crystal & space group & case & method & remark & result & observed \\
\hline
ordered Ba₀.₅Ca₀.₅Si₂ & P3̄m1 & - & HSE06 & - & density of states N(E) averaged over approximately E_F ± 0.2 eV 0.167 states/eV per atom & - \\
zinc silicate (Zn₂SiO₄) & Pbam & - & DD-RSH-CAM & - & calculated smallest direct gap 6.019 eV & Zn2SiO4 (willemite, R-3): band gap 5.4 eV \\
TlCu2Bi & Pmmn & - & PET-OMat-S (machine-learned potential) & - & compression modulus 58 GPa & - \\
MgCd2Se2Te & Cm & - & PET-OMAD-S (machine-learned potential) & - & highest Gamma-point phonon wavenumber of the calculated cell 295.6 cm^-1 & - \\
MgIn₂SiO₆ & R3 & - & PBEsol & without LO-TO splitting & highest Γ-point phonon frequency 691 cm^-1 & - \\
TiNbC₂ & R3m & - & HSE06 & without LO-TO splitting & highest Γ-point phonon frequency 737 cm^-1 & - \\
potassium azide (KN₃) & R3̄m & +4.5% shear strain between [1-100] and [11-20] & PBEsol & without LO-TO splitting & highest Γ-point phonon frequency 2134 cm^-1 & unstrained KN3 (I4/mcm): highest zone-centre phonon 2030 cm⁻¹ (powder, IR spectroscopy) \\
Ba₄PtP & P2/m & +1% biaxial strain in the (010) plane & r2SCAN & - & calculated bandgap 0.00 eV & - \\
Ga3AlN2As2 & Pmm2 & - & r2SCAN & - & density of states N(E) averaged over approximately E_F ± 0.2 eV 0.094 states/eV per atom & - \\
Ti₂NbPt & Fm3̄m & - & SevenNet-0 (machine-learned potential) & - & speed of sound (longitudinal, polycrystalline) 4.385 km s⁻¹; v_t (polycrystal) 1.018 km s⁻¹; θ_D from the mean sound velocity 136.6 K & - \\
ZrTi2N & C2/m & - & r2SCAN & - & a-axis length 4.663 Å; unit-cell edge length b 8.492 Å; unit-cell parameter c 3.059 Å; ρ 5.510 g cm⁻³; average nearest-neighbor distance ⟨d_NN⟩ 2.119 Å; average distance between N and its 4 nearest neighbours 2.048 Å & - \\
V4PdSi5 & P4/mmm & - & r2SCAN+SOC & - & density of states N(E) averaged over approximately E_F ± 0.2 eV 0.847 states/eV per atom & - \\
φ-AgIn₂ & I4/mcm & - & HSE06 & - & volume per atom 22.7 Å^3/atom & volume 22.17 Å³/atom (diffraction) \\
CrIrTe & Cmcm & - & r2SCAN+D3(BJ) & - & a-axis length 3.765 Å; unit-cell edge length b 16.52 Å; unit-cell parameter c 3.841 Å; ρ 10.34 g cm⁻³; average nearest-neighbor distance ⟨d_NN⟩ 2.483 Å; smallest first-neighbour distance of tellurium 2.632 Å & - \\
wurtzite gallium arsenide & - & - & revTPSS & doubtful: it includes the strain energy of another functional's geometry & E − E_ZB 9.14 meV per atom & - \\
Hf₃NbC₄ & P4/mmm & - & PBEsol & - & elastic modulus C33 591.0 GPa; elastic modulus C44 185.7 GPa; Hill-averaged Poisson ratio 0.194; speed of sound (longitudinal, polycrystalline) 6.758 km s⁻¹; v_t (polycrystal) 4.163 km s⁻¹; θ_D from the mean sound velocity 599.1 K & - \\
Ba₂N₂F & C2/c & +2% biaxial strain in the (001) plane & PBEsol & - & softest optical mode frequency at q = 0 (negative if unstable) 55.28 cm^-1 & - \\
K4HClBr2 & P2/m & - & r2SCAN & - & volume per atom 32.0 Å^3/atom & - \\
ordered Zr₀.₅Ti₀.₅SeTe & P3m1 & +1% uniaxial strain along [11-20], other dimensions held & OFR2 & - & calculated bandgap 0.00 eV & - \\
SrAg₂Te₂ & I4/mmm & - & HSE03 & - & calculated smallest direct gap 1.113 eV & - \\
ordered TiSi₀.₅Ge₀.₅ & Amm2 & - & PBEsol+DMFT & - & maximum dynamically screened moment of a d shell in the paramagnetic state 0.091 Bohr magnetons; maximum short-time (τ = 0) d-shell moment 1.645 Bohr magnetons; quasiparticle mass renormalization 1.157 & - \\
Ag₃AlB₈ & P6/mmm & - & MACE-MPA-0 (machine-learned potential) & - & volume per atom 9.8 Å^3/atom & - \\
Hf₃Se₄Te₂ & C2/m & - & HSE06+D3(BJ) & - & volume per atom 25.5 Å^3/atom & - \\
Zr₃NiAgCuAl₃ & P6̄ & - & PBEsol & - & density of states N(E) averaged over approximately E_F ± 0.2 eV 0.542 states/eV per atom; polycrystalline shear modulus in the Voigt-Reuss-Hill approximation 65.82 GPa; isotropic Young's modulus in the Voigt–Reuss–Hill (VRH) scheme 169.7 GPa; elastic modulus C11 206.6 GPa; elastic modulus C12 86.20 GPa; elastic modulus C13 111.1 GPa & - \\
MgCu2-type BaPt₂ & - & - & LDA & - & volume per atom 20.1 Å^3/atom & - \\
full-Heusler MnRu₂Sb & - & - & r2SCAN & - & density of states N(E) averaged over approximately E_F ± 0.2 eV 0.598 states/eV per atom; average Fermi velocity 3.315 10⁵ m/s; spin polarisation near the Fermi level 88.70 %; maximum atom-resolved spin moment 3.834 Bohr magnetons & ordered moment 4.4 μB (for Mn, neutron diffraction) \\
AgAl₃As₂Te₂ & P4̄m2 & - & PET-OMAD-S (machine-learned potential) & - & enthalpy of formation -0.33 eV atom⁻¹ & - \\
Nb₂MnVPt₄ & Cmmm & - & PBEsol+DMFT & - & calculated bandgap 0.00 eV & - \\
Nb₃GaC₂ & P6₃/mmc & - & PBEsol & doubtful: two programs disagree under PBEsol & enthalpy of formation -0.65 eV atom⁻¹ & - \\
B2 cobalt aluminide & Pm3̄m & +3% biaxial strain in the (111) plane & PBEsol & - & softest optical mode frequency at q = 0 (negative if unstable) 291.2 cm^-1 & - \\
ZnHfN2 & P3m1 & +1.5% uniaxial strain along [0001] & PBEsol on HSE06 bands + SOC & - & isotropic average of the electron mobility at T = 300 K 21.55 cm2/V·s; μ_e along the stress axis at 300 K 11.44 cm2/V·s; μ_n (⊥ stress, avg., 300 K) 26.61 cm2/V·s; μ_h (300 K, directional average) 119.6 cm2/V·s; hole mobility along the stress direction at 300 K 56.79 cm2/V·s; average hole mobility perpendicular to the stress at 300 K 151.0 cm2/V·s & - \\
CuGeP₂ & I4̄2d & - & PBEsol & - & enthalpy of formation -0.06 eV atom⁻¹ & - \\